Computed values

HSE06@PBE gives PbSi₄C₇ (space group P-6) (pressurized to 1 GPa) a theoretical direct band gap of 0.772 eV.
DFT (LDA) gives NaH₆TeO₆F (space group R3) a theoretical direct band gap of 3.246 eV.
DFT-PBE predicts that monoclinic HfO2 (space group P21/c) has a theoretical direct band gap of 4.270 eV. Experiment gives it a smallest direct gap of 5.61 eV (monoclinic, powder, 300 K, diffuse reflectance).
DFT-PBEsol predicts that BiInO3 (space group C2/m) has a theoretical direct band gap of 1.893 eV.
PBEsol0 predicts that 3C-carborundum (+3% (110) biaxial strain) has a theoretical direct band gap of 5.961 eV. In the lab, unstrained SiC (3C, F-43m) shows a smallest direct gap of 6.0 eV (298 K).
optB88-vdW predicts that tungsten triselenide (WSe₃) (space group P4/ncc) (-1.5% (001) biaxial strain) has a theoretical direct band gap of 0.433 eV.
r2SCANh predicts that PbPSe3 (space group P21/c) (remark: doubtful: the k-points may have missed a band edge, or a crossing of bands) has a theoretical direct band gap of 2.674 eV.
TASK predicts that TiSiC₂ (space group R3m) (ε_[0001] = +1%, uniaxial) has a theoretical direct band gap of 1.942 eV.
DFT-PBEsol gives MgCdZn2O4 (space group P3m1) a theoretical direct band gap of 0.416 eV.
DFT-HSE06 gives Li₃Na₂F₅ (space group I4/mmm) a theoretical direct band gap of 9.223 eV.
PBE0@PBE gives BiHfBaNaO₆ (space group F-43m) a theoretical direct band gap of 3.890 eV.
DFT-r2SCAN gives zinc-blende boron monophosphide (ε_[111] = -1.5%, uniaxial) a theoretical direct band gap of 3.432 eV. In the lab, BP (F-43m) shows a smallest direct gap of 4.25 eV (film, photo- and electroreflectance).